DFT results

DFT-PBEsol predicts that SrBaAs (space group I4/mmm) has a density of states within about 0.2 eV of the Fermi level of 0.414 states/eV per atom.
DFT-HSE06 predicts that Ag3Pd3InSb (space group Imm2) has a volume of 18 Å³ per atom.
WC predicts that Ga$_4$Al$_2$As$_3$P$_3$ (space group P3m1) has a volume of 22 Å³ per atom.
MACE-MPA-0 (machine-learned potential) predicts that Co (space group Fm-3m) has a volume of 11 Å³ per atom. Measurements on it find a volume of 11.13 Å³/atom (diffraction).
DFT-r2SCAN gives BaAl4O7 (space group C2/c) (+3.6% uniaxial strain along [001]) (remark: doubtful) a hole mass (harmonic mean over directions) of 2.112 m_e.
DFT-PBEsol gives Sc2CrCu9 (space group P4/mmm) (on the lattice of Sc2CrNi9) a density of states within about 0.4 eV of the Fermi level of 0.675 states/eV per atom, a spin polarisation near the Fermi level of -2.80 % and a largest spin moment on one atom of 3.195 μB.
DFT-PBEsol predicts that Fe$_3$Pb$_4$ (space group C2/m) has a volume of 20 Å³ per atom.
DFT-r2SCAN gives Sc2CoGaGe (space group C2/m) (-3% uniaxial strain along [100]) a density of states within about 0.2 eV of the Fermi level of 0.573 states/eV per atom, an energy relative to the unstrained cell of 7.444 meV/atom and a uniaxial stress, positive in tension of -4.735 GPa.